Q: What does optB86b-vdW give for K2TaBiO6 (P4/mmm) (at 10 GPa) (remark: doubtful)?
A: The average DOS within approximately ±0.2 eV of the Fermi level is 0.088 states/eV per atom.

Q: What does PW91 give for ordered Sn₀.₃₇₅Ge₀.₆₂₅ (P3m1) (ε = +2.25% along [112̄0], all other strain components zero)?
A: The average DOS within approximately ±0.2 eV of the Fermi level is 0.114 states/eV per atom.

Q: What does r2SCAN+SOC give for IrPtSi₂ (Pmn2₁) ([100] axis strained uniaxially by +1%)?
A: The average DOS within approximately ±0.2 eV of the Fermi level is 0.125 states/eV per atom.

Q: What does rev-vdW-DF2 give for ordered Ge₀.₂Si₀.₈C (R3m) (under 1 GPa)?
A: The average DOS within approximately ±0.2 eV of the Fermi level is 0.172 states/eV per atom.

Q: What does DFT-PBEsol give for MnSi (manganese monosilicide) (Pm3̄m)?
A: The average DOS within approximately ±0.2 eV of the Fermi level is 0.935 states/eV per atom, the Fermi-surface average of v_F is 4.117 10⁵ m/s and the total-energy difference E − E_P213 is 118.0 meV atom⁻¹.

Q: What does DFT (r2SCAN) give for ReMoO₆ (P4/mmm) (under 7.5 GPa)?
A: The average DOS within approximately ±0.2 eV of the Fermi level is 0.153 states/eV per atom.

Q: What does DFT-PBE give for MgAl (P2/m) ([001] axis strained uniaxially by +1%)?
A: The average DOS within approximately ±0.2 eV of the Fermi level is 0.453 states/eV per atom.

Q: What does DFT-PBEsol give for AuAg₂Pb₂ (Cmce) (remark: doubtful)?
A: The average DOS within approximately ±0.2 eV of the Fermi level is 0.352 states/eV per atom.

Task: estimate the DFT-PBEsol result for ZrTiNbN₃ (I4mm).
Answer: average DOS within approximately ±0.2 eV of the Fermi level 0.436 states/eV per atom

Q: What does DFT (r2SCAN) give for Pb3Ge5 (P3m1)?
A: The average DOS within approximately ±0.2 eV of the Fermi level is 0.322 states/eV per atom.

Q: What does DFT-PBEsol give for NbCo (Pm3̄m)?
A: The average DOS within approximately ±0.2 eV of the Fermi level is 0.973 states/eV per atom, the Fermi-surface average of v_F is 3.098 10⁵ m/s, the degree of spin polarisation around E_F is 5.53 %, the Hill shear modulus is 51.54 GPa, the polycrystalline Young's modulus (Hill) is 142.7 GPa and the elastic constant C11 is 254.0 GPa.

Task: estimate the rev-vdW-DF2 result for Co₂NF (R3m).
Answer: average DOS within approximately ±0.2 eV of the Fermi level 0.471 states/eV per atom, Fermi-surface average of v_F 2.165 10⁵ m/s, degree of spin polarisation around E_F -1.68 % and maximum atom-resolved spin moment 1.874 μ_B

Q: What does optB88-vdW give for hcp niobium?
A: The average DOS within approximately ±0.2 eV of the Fermi level is 1.416 states/eV per atom and the Fermi-surface average of v_F is 4.809 10⁵ m/s.

Task: estimate the DFT (r2SCAN) result for CaF2-type cobalt disilicide (under 5 GPa).
Answer: average DOS within approximately ±0.2 eV of the Fermi level 0.313 states/eV per atom, Fermi-surface average of v_F 8.007 10⁵ m/s and melting point 1988 K
As measured, CoSi2 (Fm-3m) at ambient pressure has a melting point of 1599 K.

Task: estimate the LAK result for BiFeSe₃ (R3m).
Answer: average DOS within approximately ±0.2 eV of the Fermi level 0.320 states/eV per atom, degree of spin polarisation around E_F 11.10 % and maximum atom-resolved spin moment 2.977 μ_B

Q: What does DFT-PBEsol give for Sc₂RuAlO₆ (P4/mmm) (remark: doubtful)?
A: The average DOS within approximately ±0.2 eV of the Fermi level is 0.527 states/eV per atom.

Task: estimate the DFT-PBEsol result for YCuOTe (P3m1).
Answer: average DOS within approximately ±0.2 eV of the Fermi level 0.212 states/eV per atom and Fermi-surface average of v_F 3.152 10⁵ m/s

Q: What does DFT-PBE give for SnNb₂CGe₂ (I4̄m2) (remark: doubtful)?
A: The average DOS within approximately ±0.2 eV of the Fermi level is 0.453 states/eV per atom.

Task: estimate the r2SCAN+rVV10 result for TiVC₂ (R3̄m) ((112̄0) biaxial strain, ε = -3%).
Answer: average DOS within approximately ±0.2 eV of the Fermi level 0.379 states/eV per atom and Fermi-surface average of v_F 4.417 10⁵ m/s

Q: What does DFT-PBEsol give for LuIn₃ (Pm3̄m)?
A: The average DOS within approximately ±0.2 eV of the Fermi level is 0.421 states/eV per atom, the Hill shear modulus is 28.50 GPa, the polycrystalline Young's modulus (Hill) is 74.28 GPa, the elastic constant C11 is 97.79 GPa, the elastic constant C12 is 45.49 GPa and the elastic constant C44 is 30.18 GPa.

Q: What does DFT (LDA) give for Hg₃As₂ (mercury(II) arsenide) (Pn3̄m)?
A: The average DOS within approximately ±0.2 eV of the Fermi level is 0.479 states/eV per atom.

Q: What does DFT-PBE give for CoPt₂Ni (Cm)?
A: The average DOS within approximately ±0.2 eV of the Fermi level is 1.167 states/eV per atom, the Fermi-surface average of v_F is 2.856 10⁵ m/s, the degree of spin polarisation around E_F is -55.81 % and the maximum atom-resolved spin moment is 1.870 μ_B.

Task: estimate the rev-vdW-DF2 result for HfTe₂ (hafnium ditelluride) (P3̄m1).
Answer: average DOS within approximately ±0.2 eV of the Fermi level 0.238 states/eV per atom and Fermi-surface average of v_F 4.117 10⁵ m/s

Task: estimate the RPBE result for NaRhO₂ (R3̄m) (remark: doubtful).
Answer: average DOS within approximately ±0.2 eV of the Fermi level 0.181 states/eV per atom

Task: estimate the PW91 result for HfNbCN (P3m1).
Answer: average DOS within approximately ±0.2 eV of the Fermi level 0.173 states/eV per atom and Fermi-surface average of v_F 4.666 10⁵ m/s

Task: estimate the WC result for AlAgCu2 (P-3m1) (on the lattice of NiAgCu2) (remark: doubtful).
Answer: average DOS within approximately ±0.2 eV of the Fermi level 0.288 states/eV per atom

Q: What does DFT-PBE give for Li₄Tl₂CS (R3̄m)?
A: The average DOS within approximately ±0.2 eV of the Fermi level is 0.277 states/eV per atom.

Task: estimate the DFT-PBEsol result for LiGa₃ (Pm3̄m) (at the lattice parameters of LuGa₃).
Answer: average DOS within approximately ±0.2 eV of the Fermi level 0.405 states/eV per atom, Hill shear modulus 14.71 GPa, polycrystalline Young's modulus (Hill) 38.60 GPa, elastic constant C11 57.82 GPa, elastic constant C12 22.35 GPa and elastic constant C44 12.98 GPa

Task: estimate the DFT (r2SCAN) result for TiVCSn (Pmm2) (under 10 GPa).
Answer: average DOS within approximately ±0.2 eV of the Fermi level 0.698 states/eV per atom

Q: What does WC give for PdNi (R3̄m) (ε = -1.5% along [112̄0], all other strain components zero)?
A: The average DOS within approximately ±0.2 eV of the Fermi level is 1.656 states/eV per atom, the Fermi-surface average of v_F is 2.793 10⁵ m/s, the degree of spin polarisation around E_F is -78.81 % and the maximum atom-resolved spin moment is 0.804 μ_B.

Q: What does DFT (r2SCAN) give for IrGe (Pnma) ((001) biaxial strain, ε = -0.5%)?
A: The average DOS within approximately ±0.2 eV of the Fermi level is 0.507 states/eV per atom, the ΔE vs. the undeformed cell is 0.876 meV atom⁻¹ and the direction-averaged in-plane stress σ_ip (positive for tension) is -1.471 GPa.

Q: What does vdW-DF-C09 give for NiPt (R-3m)?
A: The average DOS within approximately ±0.2 eV of the Fermi level is 1.569 states/eV per atom, the Fermi-surface average of v_F is 3.184 10⁵ m/s, the degree of spin polarisation around E_F is -62.22 % and the maximum atom-resolved spin moment is 0.720 μ_B.
Measurements on Ni0.5Pt0.5 (alloy, Fm-3m) find an ordered moment of 0.28 μB (for Ni, magnetic diffuse neutron scattering).